Calculated properties

According to HSE06, the random-alloy phase of LaV0.75Ti0.25O3 (space group Pnma) has a calculated band gap of 1.26 eV.
According to HSE06, the random-alloy phase of GaSeS (S content 50%) (space group P6_3/mmc) has a calculated band gap of 2.15 eV.
At the HSE06 level, the random-alloy phase of (Ga0.9375Y0.0625)2Se3 (space group Cc) shows a calculated band gap of 2.16 eV.
At the HSE06 level, the random-alloy phase of Sc2Te0.312Se2.688 (space group Fddd) shows a calculated band gap of 1.23 eV.
According to r²SCAN+rVV10, MoTe2 (space group P63mc) has a calculated band gap of 0.96 eV. In experiments on MoTe2 (P63/mmc), the band gap is 0.94 eV (room-temperature photoluminescence).
At the HSE06 level, a random alloy of CaAl3GaO7 (space group C2/c) shows a calculated band gap of 5.41 eV.
At the r2SCAN level, cubic zirconium nitride shows a calculated band gap of 0.00 eV. Experimentally, it has a band gap of 0 eV (a metal, no gap).
According to r²SCAN+U, rhombohedral Ba6Ni5O15 (space group R32) has a calculated band gap of 1.43 eV.
According to HSE06, the random-alloy phase of AlSbP (P content 89.1%) (space group F-43m) has a calculated band gap of 2.01 eV.
According to HSE06, the random-alloy phase of V0.25Mn0.75O2 (space group Pnma) has a calculated band gap of 2.03 eV.
At the HSE06 level, the random-alloy phase of Sr0.5Ba0.5WO4 (space group I4_1/a) shows a calculated band gap of 6.22 eV.
At the HSE06 level, the random-alloy phase of Y0.25In0.75TaO4 (space group P2/c) shows a calculated band gap of 5.36 eV.
At the HSE06 level, the random-alloy phase of Zn0.756Pb0.244S (space group F-43m) (remark: The cell didn't keep the structure that is given, since its atoms moved up to 1.6 Å from their sites and it was strained by 4%, so its values are those of a distorted form) shows a calculated band gap of 2.47 eV.
At the r²SCAN+rVV10 level, 2H-SnS2 (space group P-3m1) shows a calculated band gap of 1.73 eV. In the lab, it shows a band gap of 2.17 eV.
According to r2SCAN, LaCuZr2N4 (space group Cmcm) has a calculated band gap of 0.33 eV.
At the r2SCAN level, monoclinic BiTa3O9 (space group P2_1/m) shows a calculated band gap of 3.42 eV.